First-principles data

Q: What does PBE, from the elastic constants give for Co4 P3 Th1 [No. 123]?
A: The polycrystalline P-wave velocity VP is 5.53 km s⁻¹, the polycrystalline shear wave velocity vs is 2.81 km s⁻¹ and the Debye temperature (TD) derived from the elastic tensor is 385 K.

Q: What does r2SCAN meta-GGA give for Cs2Ni3Se4 [Fmmm]?
A: The heat of formation is -0.8 eV atom⁻¹.

Q: What does r2SCAN meta-GGA give for Li8 O10 Sb2 [No. 2]?
A: The atomic volume is 9 A^3/atom.

Task: estimate the r2SCAN+rVV10 result for Zr2IBr3 [Cm].
Answer: total magnetic moment per atom 0.0 μB per atom

Q: What does DFT (PBE) give for Ba1 Fe2 O4 [No. 40]?
A: The atomic volume is 16 A^3/atom.
In experiments on Ba1 Fe2 O4 (Cmc21), the volume is 15.47 Å³/atom (diffraction).

Q: What does r2SCAN+U give for Mn1 O3 [No. 221] (spin-unpolarized)?
A: The shear modulus μ is 113 GPa and the elastic modulus (E) is 288 GPa.

Q: What does r2SCAN meta-GGA give for Fe2 Y1 [No. 194]?
A: The heat of formation is 0.0 eV atom⁻¹.

Task: estimate the r2SCAN meta-GGA result for NbP2O7 [P-1].
Answer: atomic volume 15 A^3/atom
Experimentally, NbP2O7 (Pa-3) has a volume of 13.20 Å³/atom (diffraction).

Task: estimate the r2SCAN meta-GGA result for Ba1 Mo1 O6 Ra2 [No. 12].
Answer: atomic volume 17 A^3/atom

Task: estimate the PBEsol+DMFT at 600 K with a fixed double counting, paramagnetic result for CoSeS [Pmn21] (double counting: fixed, kelvin: 600).
Answer: band gap of the paramagnetic state from DMFT 0.0 eV, DMFT mass enhancement 2.5, Sommerfeld coefficient γ per formula unit from DMFT 18.8 mJ/(mol K²), largest screened local moment along one axis from paramagnetic DMFT 0.7 μB and maximum root-mean-square z component of the instantaneous local moment in DMFT 1.51 μB

Q: What does r2SCAN meta-GGA give for As4 Mo3 Ti2 [No. 12]?
A: The heat of formation is -0.6 eV atom⁻¹.

Task: estimate the r2SCAN meta-GGA result for P4 Ru1 Si2 [No. 1].
Answer: total magnetic moment per atom 0.0 μB per atom

Q: What does r2SCAN meta-GGA give for La2 Os7 [No. 166] (spin-unpolarized)?
A: The density ρ is 16.28 g/cm^3, the E_coh per atom is 7.00 eV atom⁻¹ and the D(EF) is 1.44 per eV per atom.

Q: What does r2SCAN+rVV10 give for Ca2CuO2Br2 [I4/mmm]?
A: The calculated band gap is 0.7 eV.

Task: estimate the DFT (PBE) result for Ru8H3 [P-3m1] (no spin).
Answer: atomic volume 11 A^3/atom

Q: What does r2SCAN meta-GGA give for Li2AgP [P63/mmc]?
A: The density ρ is 4.08 g/cm^3, the E_coh per atom is 2.90 eV atom⁻¹ and the D(EF) is 0.06 per eV per atom.

Q: What does r2SCAN+rVV10 give for Bi1 Br5 Ca4 [No. 12] (gap: HSE06, wavelength: 589, thickness: 500)?
A: The calculated Kane energy EP of the lowest direct interband transition is 1.20 eV.

Q: What does r2SCAN meta-GGA give for Mg5Ni3Mn4O7 [P4/mmm]?
A: The density ρ is 5.31 g/cm^3, the E_hull (compound itself excluded from the hull) is 56 meV atom⁻¹, the E_coh per atom is 4.89 eV atom⁻¹ and the D(EF) is 0.16 per eV per atom.

Q: What does r2SCAN+rVV10 give for Sb2 Se8 Sn5 [No. 164]?
A: The heat of formation is -0.4 eV atom⁻¹.

Q: What does r2SCAN meta-GGA give for Ag4 La3 Si4 [No. 71]?
A: The density ρ is 6.60 g/cm^3, the E_hull (compound itself excluded from the hull) is 29 meV atom⁻¹, the E_coh per atom is 4.36 eV atom⁻¹ and the D(EF) is 0.42 per eV per atom.

Q: What does DFT (PBE) give for Ag2 Se1 [No. 119]?
A: The density ρ is 3.57 g/cm^3, the E_hull (compound itself excluded from the hull) is 78 meV atom⁻¹ and the E_coh per atom is 2.57 eV atom⁻¹.
When Ag2 Se1 (P212121) is measured, the cohesive energy is 2.91 eV per atom (heats of formation). When Ag2 Se1 (naumannite, P212121) is measured, the density is 8.24 g/cm³ (calculated from X-ray cell).

Q: What does r2SCAN meta-GGA give for LaAgAu [Imm2] (substrate: Si(001))?
A: The misfit strain for the best simple lattice match to Si(001) is 6.4 % and the smallest commensurate supercell area on Si(001) with at most 2% strain is 178 Å².

Q: What does DFT (PBE) give for Hf3 Mg2 O12 Zr2 [No. 2]?
A: The calculated band gap is 4.3 eV.

Task: estimate the r2SCAN meta-GGA result for Ca3NiCrO6 [R-3c].
Answer: heat of formation -2.6 eV atom⁻¹

Task: estimate the r2SCAN meta-GGA result for CaCuN [P42/mmc].
Answer: density ρ 4.30 g/cm^3, E_hull (compound itself excluded from the hull) -65 meV atom⁻¹ and E_coh per atom 4.25 eV atom⁻¹

Q: What does r2SCAN meta-GGA give for ScVC2 [R-3m] (no spin)?
A: The density ρ is 4.77 g/cm^3, the E_coh per atom is 6.55 eV atom⁻¹ and the D(EF) is 0.18 per eV per atom.

Task: estimate the r2SCAN meta-GGA result for Cu3 Ge1 Sc1 Se4 [No. 215].
Answer: heat of formation -0.5 eV atom⁻¹

Task: estimate the DFT (PBE) result for La5 Ni4 P5 [No. 166].
Answer: heat of formation -1.2 eV atom⁻¹

Q: What does RPBE against the same mixture give for Ba2 C6 Fe1 N6 [No. 147] (compare: mixture)?
A: The RPBE formation energy with respect to the mixture of competing phases is 16 meV atom⁻¹.

Q: What does r2SCAN meta-GGA give for BaCa(SO4)2 [P-3m1]?
A: The atomic volume is 16 A^3/atom.

Task: estimate the r2SCAN meta-GGA result for Ba1 Li2 O4 [No. 122].
Answer: density ρ 3.77 g/cm^3 and E_coh per atom 3.98 eV atom⁻¹

Q: What does r2SCAN+rVV10 give for B1 F1 S1 [No. 156]?
A: The static dielectric constant κ is 5.